We ran r2SCAN on SrPtO3 [Pnma] and found that its V/N is 13 Å3/atom.
We ran r2SCAN on Y$_4$ThN$_5$ [C2/m, no. 12] and found that its V/N is 15 Å3/atom.
We ran r2SCAN on SrAgAlGe$_2$ [I$\bar{4}$m2, no. 119] and found that its V/N is 21 Å3/atom.
When TiGeO$_4$ [Cmmm, no. 65] is calculated with r2SCAN, the V/N is 10 Å3/atom.
When Sr$_5$Sn$_2$As$_6$ [Pbam, no. 55] is calculated with r2SCAN+rVV10, the V/N is 29 Å3/atom. Experiment gives it a volume of 28.80 Å³/atom (150 K, diffraction).
We ran r2SCAN on Th$_4$Co$_5$AlSi$_{14}$ [I4, no. 79] and found that its V/N is 17 Å3/atom.
We ran r2SCAN on BiInSn6Te8 [Pm] and found that its V/N is 33 Å3/atom.
We ran B3LYP on Ca$_{26}$ThC$_{27}$Se$_9$ [P$\bar{6}$m2, no. 187] and found that its V/N is 20 Å3/atom.
We ran r2SCAN on CsCa$_3$Pt [P2$_1$/c, no. 14] and found that its V/N is 49 Å3/atom.
We ran r2SCAN on MgSn$_2$O$_5$ [Cmcm, no. 63] and found that its V/N is 13 Å3/atom.
When Zn26PdO27 [I4/mmm] is calculated with r2SCANh, the V/N is 10 Å3/atom.
We ran r2SCAN+rVV10 on KNaZn2H2Te2 [P21/m] and found that its V/N is 24 Å3/atom.